Compound	Space group	Method	Volume [Å³ per atom]	measured
monoclinic LiFeI<sub>4</sub>	C2/m	rev-vdW-DF2	30.8	-
orthorhombic CaGe	Cmcm	r²SCAN	24.6	-
tetragonal Ta<sub>3</sub>NbSi<sub>4</sub>C<sub>8</sub>	I-4m2	PET-OMat-S (machine-learned potential)	12.4	-
AlIn2N3	Cmc21	PBEsol	13.6	-
SiGeO4	Cmmm	PBEsol	8.6	-
orthorhombic hafnium zirconate (HfZrO<sub>4</sub>)	Pmmn	PBEsol	10.9	-
monoclinic TiVS<sub>4</sub>	P2/m	PBE+D3(BJ)	16.9	-
orthorhombic CaAu<sub>2</sub>Si<sub>2</sub>	Fmmm	PBE	19.2	CaAu2Si2 (I4/mmm): volume = 18.70 Å³/atom (diffraction)
Fe2CoRh	Fm-3m	PET-OMat-S (machine-learned potential)	12.6	-
tetragonal Si<sub>3</sub>C<sub>2</sub>Ge	I-4m2	r²SCAN	13.2	-
tetragonal PrSbTe	P4/nmm	MACE-MPA-0 (machine-learned potential)	30.7	-
zinc-blende CdTe	F-43m	CHGNet 0.3.0+D3(BJ) (machine-learned potential)	34.7	volume = 34.01 Å³/atom (diffraction)